Calculated properties

BiSbSTe<sub>2</sub>, two-dimensional (2D) nanosheet | HSE06 hybrid DFT | calculated largest energy gap near the Fermi level: 1.173 eV | calculated HOMO-LUMO gap: 1.173 eV
Tl<sub>2</sub>KCsO<sub>2</sub> [P-1] | HSE06@PBE | calculated VBM–CBM gap: 2.10 eV
(110)-oriented Fe<sub>2</sub>AlSi surface [Fm-3m], d<sub>slab</sub> = 5.9 Å | DFT (PBEsol) (remark: doubtful) | D(E) averaged from about 0.2 eV below to about 0.2 eV above E<sub>F</sub>: 1.435 states/eV per atom
AlGa<sub>2</sub>InAs<sub>4</sub> [P3m1], neutral As on the Ga site (site 2 of 2), 32-site supercell, all Δμ = 0 relative to the elemental phases | DFT (PBEsol) | ΔE<sub>f</sub>: 1.70 eV
MgZn2O3 [Cm], Y substituting for Mg, 1 in 6 | DFT-LDA | lattice parameter a: 5.616 angstrom | cell length b: 9.733 angstrom | lattice parameter c: 5.188 angstrom | average bond length at the dopant site (4 nearest neighbors): 2.120 angstrom | ΔV/V (per-atom volumes): 3.135 %
(11-20)-oriented MoN surface [P6<sub>3</sub>/mmc], d<sub>slab</sub> = 5.7 Å | DFT-LDA | D(E) averaged from about 0.2 eV below to about 0.2 eV above E<sub>F</sub>: 0.571 states/eV per atom
(100)-oriented LuLi<sub>2</sub>Cl<sub>5</sub> surface [I4/m], d<sub>slab</sub> = 8.1 Å | RPBE | calculated VBM–CBM gap: 3.53 eV
t-HfO<sub>2</sub>, with +3% equibiaxial strain applied parallel to (001) | DFT (PBEsol) | lattice parameter a: 3.659 angstrom | lattice parameter c: 5.091 angstrom
(111)-oriented Ir<sub>3</sub>Fe surface [Pm-3m], d<sub>slab</sub> = 8.7 Å | DFT (PBEsol) (remark: doubtful) | surface energy per unit area: 2.76 J/m^2
MoWTe<sub>4</sub> [Cm], two-dimensional (2D) nanosheet, N = 2 layers | r2SCAN+rVV10 | calculated direct gap E<sub>g</sub>,dir: 1.106 eV
willemite-II Si<sub>3</sub>N<sub>4</sub>, neutral H interstitial defect, silicon-rich, 28 atoms/cell | DFT (PBE) (remark: doubtful: it includes the strain energy of another functional's geometry) | ΔE<sub>f</sub>: 3.47 eV
LaScAl2O6 [Imm2], Sn substituting for Al, 1 in 8 | r2SCAN meta-GGA | lattice parameter a: 5.367 angstrom | cell length b: 7.465 angstrom | lattice parameter c: 5.289 angstrom | average bond length at the dopant site (6 nearest neighbors): 2.025 angstrom | ΔV/V (per-atom volumes): 3.215 %
(010)-oriented Ge<sub>2</sub>BiSbTe<sub>5</sub> surface [Cm], d<sub>slab</sub> = 6.2 Å | HSE06 hybrid DFT (remark: doubtful: differences from other cells or methods may come from unequal k-meshes, smearings or other settings) | ionization potential (IP): 4.87 eV
TaVSe<sub>4</sub> [P-6m2], neutral vacant Ta site, 24-site supercell, all Δμ = 0 relative to the elemental phases | PBE+D3(BJ) | ΔE<sub>f</sub>: 4.04 eV
(100)-oriented W<sub>3</sub>GeSi<sub>5</sub> surface [Fmm2], d<sub>slab</sub> = 6.8 Å | DFT (PBE) (remark: doubtful: it includes the strain energy of another functional's geometry) | surface energy per unit area: 2.15 J/m^2
NbSiC2 [P63mc] | PET-MAD-S 1.6 (machine-learned potential) | formation energy from the elements: 0.00 eV per atom
Al<sub>2</sub>RhLi [Fm-3m], neutral vacant Rh site, simulation box of 32 atoms | r2SCAN meta-GGA | D(E) averaged from about 0.4 eV below to about 0.4 eV above E<sub>F</sub>: 0.339 states/eV per atom
(0001)-oriented phenacite-type Ge<sub>3</sub>N<sub>4</sub> surface, d<sub>slab</sub> = 4.6 Å | PBE+D3(BJ) | ionization potential (IP): 6.06 eV
(11-20)-oriented ZnMnS<sub>2</sub> surface [P3m1], d<sub>slab</sub> = 3.8 Å | HSE06 hybrid DFT (remark: not the ground state) | electron affinity χ: 3.20 eV
MoWSe<sub>4</sub> [P-6m2] | PBE0@PBE | calculated VBM–CBM gap: 1.85 eV [observed: Mo0.5W0.5Se2 (monolayer, P63/mmc): optical gap = 1.65 eV (monolayer, 12 K, photoluminescence)]
(010)-oriented CsGeBr<sub>2</sub>Cl surface [Cm], d<sub>slab</sub> = 16.0 Å | BLYP (remark: doubtful: it includes the strain energy of another functional's geometry) | surface energy per unit area: 0.01 J/m^2
(110)-oriented AlAs surface, d<sub>slab</sub> = 22.3 Å | HSE06 hybrid DFT | calculated VBM–CBM gap: 1.69 eV [observed: bulk AlAs (F-43m): band gap = 2.23 eV (4 K)]
greenockite (CdS), (11-20)-oriented surface, d<sub>slab</sub> = 6.3 Å | PBE0@PBE | calculated VBM–CBM gap: 3.61 eV [observed: bulk CdS (P63mc): band gap = 2.42 eV]
(110)-oriented Heusler Co<sub>2</sub>MnSi surface [Fm-3m], d<sub>slab</sub> = 3.9 Å | DFT (PBEsol) | work function Φ: 4.74 eV
Bi<sub>2</sub>Sb<sub>2</sub>Se<sub>3</sub>Te<sub>3</sub> [Cm] | PBE+D3(BJ) | mean atomic volume: 29.8 Å³/atom
(100)-oriented CoFeCeGe<sub>2</sub> surface [I-4m2], d<sub>slab</sub> = 8.0 Å | DFT (PBE) (remark: doubtful) | work function Φ: 3.79 eV
LaOBiS2 [P4/nmm], sheet, 1 layer | PBE+D3(BJ) | average nearest-neighbor distance: 2.513 angstrom | height difference Δz between the highest and lowest atoms: 10.92 angstrom | lattice parameter a: 4.013 angstrom
(010)-oriented Al<sub>3</sub>PAsSb surface [Cm], d<sub>slab</sub> = 8.2 Å | DFT (PBEsol) | ionization potential (IP): 5.34 eV
NbTaAgLiTe<sub>6</sub> [Cm] | DFT (PBEsol) | formation energy from the elements: -0.40 eV per atom
GeSi<sub>3</sub>O<sub>8</sub> [Pmmm] | HSE06@PBE | calculated largest energy gap near the Fermi level: 5.585 eV | calculated HOMO-LUMO gap: 5.585 eV
(110)-oriented Heusler SnMnNi<sub>2</sub> surface, d<sub>slab</sub> = 4.2 Å | DFT (PBE) | work function Φ: 4.18 eV
(010)-oriented B<sub>3</sub>N<sub>2</sub>P surface [Cm], d<sub>slab</sub> = 4.0 Å | PBE+D3(BJ) | work function Φ: 5.79 eV